Compound; Symmetry; System; Theory; Remark; Volume [Å³/atom]; expt.
W2RuPt2Si4; P3m1; -; OFR2; -; 16; -
RuAgCu2; P2/m; (001) biaxial strain, ε = +3.6%; GGA-PBEsol; -; 14; -
Mg2Au2Ga; Immm; (010) biaxial strain, ε = +2%; BLYP; doubtful: it relaxed to a cell whose proportions differ from the given one's by over 8%; 21; -
PbZrO3; P21/m; -; PET-OMAD-S (machine-learned potential); -; 14; PbZrO3 (Pbam): volume 14.27 Å³/atom (100 K, diffraction)